Calculated properties

With DFT-LDA, we obtain for Sr2TiSnO6 (space group P4mm) an energy of formation of -3.04 eV/atom.

With optB88-vdW, we obtain for the (110) surface of zinc-blende InSb (space group F-43m) (9.2 Å film) a calculated band gap of 0.74 eV. In the lab, bulk InSb (zincblende, F-43m) shows a band gap of 0.18 eV (298 K).

With PBE+D3(BJ), we obtain for gamma-indium monoselenide (space group R3m) a lattice constant a of 4.038 Å, a lattice constant c of 24.92 Å, a density of 5.488 g/cm³, a mean distance to the nearest neighbour of 2.662 Å and a mean spacing of the layers of 8.305 Å. Measurements on it find a = 4 Å (rhombohedral, X-ray diffraction) and a density of 5.59 g/cm³ (rhombohedral).

With HSE06@PBE, we obtain for a (010)-oriented Li2GaAlO4 surface (space group C2/m) (5.8 Å thick) an electron affinity of 2.83 eV.

Calculations on the (11-20) surface of Mg2AsI (space group R3m) (8.8 Å film) with DFT (PBEsol) yield an ionization energy of 5.14 eV.

Calculations on the (111) surface plane of Pt (platinum) (16.0 Å thick) with DFT (PBE) yield a density of states within about 0.2 eV of the Fermi level of 1.967 states/eV per atom.

Calculations on a freestanding sheet of In3AlGa2Se4Te2 with PBE+SOC (remark: doubtful) yield an electron affinity of 3.66 eV.

Calculations on the (10-10) surface plane of ZrN (zirconium mononitride) (space group P6_3/mmc) (11.0 Å thick) with DFT (PBEsol) yield a mean distance to the nearest neighbour of 2.238 Å, a distance between the film's outermost nuclei of 9.478 Å and a shortest distance between two atoms of 2.168 Å.

Calculations on a (010)-oriented HfZrNbN3 surface (space group Imm2) (4.5 Å thick) with DFT (PBEsol) (remark: doubtful: it includes the strain energy of another functional's geometry) yield a surface energy of 1.75 J/m2.

With DFT (PBEsol), we obtain for the (010) surface of Pb3Sn2Se2Te3 (space group Imm2) (9.4 Å film) a calculated smallest direct gap of 0.516 eV.

Calculations on Bi2SSeTe (space group R3m) with SevenNet-l3i5+D3(BJ) (machine-learned potential) (remark: without LO-TO splitting) yield a top optical phonon of 201 cm-1.

With DFT (PBE), we obtain for a (001)-oriented tetragonal lead(II) tungstate surface (6.0 Å thick) an electron affinity of 3.28 eV.

Calculations on a sheet of Pt2SSe3 (space group Pm) (1 layer) with DFT-LDA (remark: doubtful) yield an ionization energy of 6.17 eV.

Calculations on ZrGe2SiO8 (space group Pm) with r2SCAN meta-GGA yield a lattice constant a of 4.464 Å, a lattice constant b of 2.924 Å, a lattice constant c of 9.018 Å, a density of 5.539 g/cm³, a mean distance to the nearest neighbour of 1.869 Å and a mean distance from Zr to its 6 nearest neighbours of 2.066 Å.

With DFT-LDA, we obtain for the (010) surface of alpha-HGaO2 (space group Pnma) (6.0 Å film) (remark: doubtful: it includes the strain energy of another functional's geometry) a surface energy of 1.80 J/m2.

With DFT (PBE), we obtain for CdZrSb2 (space group P3m1) a shear modulus (Hill average) of 13.13 GPa, a Young's modulus (Hill average) of 35.33 GPa, an elastic constant C11 of 55.00 GPa, an elastic constant C12 of 41.54 GPa and an elastic constant C13 of 21.55 GPa.

With DFT (PBEsol), we obtain for Mn2As (dimanganese arsenide) (space group P4/nmm) a volume of 13.2 Å³/atom. When Mn2As (P4/nmm) is measured, the volume is 14.86 Å³/atom (diffraction).

With DFT (PBE), we obtain for Co4HfZrSi4 (space group Cmmm) a density of states within about 0.4 eV of the Fermi level of 0.583 states/eV per atom.

Calculations on ordered TiSi0.5Ge0.5 (space group P-6m2) with DFT (PBE) yield a mean Fermi velocity of 3.113 10⁵ m/s.

Calculations on Ti substituting for Zr in Zr4Co7Ge6 (space group Im-3m) (1 in 8) with rev-vdW-DF2 (remark: doubtful: it includes the strain energy of another functional's geometry) yield a substitution energy of 0.56 eV.

With DFT (PBE), we obtain for TaVN2 (space group P-6m2) a bulk modulus of 324 GPa.

With HSE06 hybrid DFT, we obtain for layered hexagonal AlN (space group P63/mmc) a calculated widest gap near the Fermi level of 4.796 eV and a calculated gap between filled and empty levels of 4.796 eV. When AlN (phase not stated) is measured, the band gap is 6.2 eV (298 K, second group's measurement, ±0.1 eV, optical absorption).

With PBE+D4, we obtain for a freestanding sheet of CuAlAsI (space group R3m) (layer number N = 1) a density of states within about 0.2 eV of the Fermi level of 0.635 states/eV per atom.

With MACE-MPA-0 (machine-learned potential), we obtain for popovite (Cu5As2O10) an energy of formation of -0.94 eV/atom.